Simulation summary

* Lu2GaAlS5O (Cm): PBEsol calculated smallest valence-to-conduction band gap at the same k-point 0.908 eV
* magnesium germanium nitride (P3m1), biaxial ε∥ = +2%, (0001) plane: PBE (remark: doubtful: the gap is so narrow that the bands may be crossed or inverted) calculated smallest valence-to-conduction band gap at the same k-point 0.068 eV [measured: MgGeN2 (Pna21): band gap 4.28 eV (film, optical transmittance)]
* silver tantalum sulfide AgTa2S4, atomically thin sheet: revPBE density of electronic states g(E) within roughly 0.2 eV on either side of the Fermi level 0.333 states/eV per atom
* PdTa2S2Se4 (C2/m), biaxial ε∥ = +1%, (010) plane: PBE+D3(BJ) lattice constant a 12.18 Å, lattice constant b 3.307 Å, lattice constant c 10.50 Å, calculated density 7.489 g cm⁻³, mean distance to the closest neighbouring atom 2.473 Å, shortest Ta–neighbor distance in the first coordination shell 2.478 Å
* BiSbSeTe2, atomically thin sheet: PW91 (remark: doubtful) E_vac − E_CBM 5.1 eV
* La2AuCoSb4 (P-4m2), +0.75% biaxial strain in the (001) plane: PET-OMat-S (machine-learned potential) strain energy 0.738 meV per atom, mean in-plane normal stress in the tension-positive convention 0.625 GPa
* diamond-cubic germanium: PBE0 calculated electronic band gap 0.7 eV
* L12 TiCo3 (Pm-3m): PBEsol lattice constant a 3.543 Å, calculated density 8.391 g cm⁻³, mean distance to the closest neighbouring atom 2.505 Å, shortest Ti–neighbor distance in the first coordination shell 2.505 Å, maximum distance from Ti to its first-shell neighbors 2.505 Å [measured: a = 3.612 Å (295 K)]
* TiAsCl (P3m1), biaxial ε∥ = +1%, (0001) plane: PBE+D3(BJ) cell volume per atom 21 Å3/atom
* In5PAs4 (I-4), biaxial ε∥ = +1%, (001) plane: SevenNet-0 (machine-learned potential) (remark: without LO-TO splitting) highest phonon wavenumber at q = 0 (without LO–TO splitting) 279 cm^-1
* lanthanum gallium yttrium oxide La2GaYO6 (R-3): r2SCAN cell volume per atom 14 Å3/atom
* CSi9 (Cm), -3.6% [001] uniaxial strain, lateral dimensions fixed: rSCAN (remark: doubtful) density of electronic states g(E) within roughly 0.2 eV on either side of the Fermi level 0.025 states/eV per atom
* defect chalcopyrite CdAl2Te4 (I-4): PBE cell volume per atom 34 Å3/atom
* BiCl3, sheet: optB88-vdW IP 8.0 eV
* LiCaAlAs2 (Pmmm): PET-OMat-S (machine-learned potential) lowest zone-center optical phonon frequency (negative if imaginary) 65.74 cm^-1
* Ca4P2O (I4/mmm), constrained to the Ca4As2O lattice: PET-OMat-S (machine-learned potential) single-crystal elastic constant C44 38.56 GPa, isotropic Poisson ratio (VRH) 0.190, speed of sound (longitudinal, polycrystalline) 6.493 km/s, speed of sound (shear waves, polycrystal) 4.018 km/s, Debye temperature ΘD from the average sound velocity 463.5 K
* indium aluminum phosphide In5AlP6 (P-4m2): vdW-DF (remark: doubtful: it includes the strain energy of another functional's geometry) formation energy per atom -0.3 eV per atom
* β-MnO2 (P42/mnm): PBEsol (remark: not the ground state) cell volume per atom 9 Å3/atom [measured: volume 9.30 Å³/atom (diffraction)]
* Cr2S2O9 (Fdd2): r2SCAN net magnetization 0.2 Bohr magnetons per atom
* BeSe (Fm-3m): GFN1-xTB (tight binding) total energy per atom referenced to the zinc-blende (B3) structure 755.0 meV per atom
* rock-salt cesium fluoride (Fm-3m), P = 2 GPa: WC directionally averaged hole effective mass (harmonic mean) 1.711 m_e
* cobalt palladium silicide Co3PdSi4 (R3): PET-OMat-S (machine-learned potential) cell volume per atom 12 Å3/atom
* Pt6InSb (P4/mmm): PBE cell volume per atom 17 Å3/atom
* ahrensite (iron orthosilicate): PBEsol calculated electronic band gap 0.0 eV
* scandium indium gallium oxide ScInGa2O6 (R3), R3 ordering, 100% unlike pairs: GLLB-SC calculated electronic band gap 5.1 eV
* Cu3PS2Se2 (C2), sheared by +6.75% between the [100] and [010] axes: PET-OMat-S (machine-learned potential) lowest zone-center optical phonon frequency (negative if imaginary) 53.47 cm^-1
* magnesium zinc oxide MgZnO2 (P3m1), P = 3 GPa: PBEsol cell volume per atom 12 Å3/atom
* AlBNP (P3m1), +2% biaxial strain parallel to (0001), zero out-of-plane strain: PBE strain energy 11.92 meV per atom, mean in-plane normal stress in the tension-positive convention 7.999 GPa
* CaIn2Se4 (I-42m): HSE06@PBE calculated smallest valence-to-conduction band gap at the same k-point 1.886 eV
* sodium bismuth titanate (P4mm): r2SCAN formation energy per atom -2.7 eV per atom
* Ni4GeSn (P-6m2), at 2.5 GPa: PBEsol cell volume per atom 12 Å3/atom
* yttrium indium aluminum nitride Y2InAlN4 (P2/m): r2SCAN (remark: without LO-TO splitting) highest phonon wavenumber at q = 0 (without LO–TO splitting) 642 cm^-1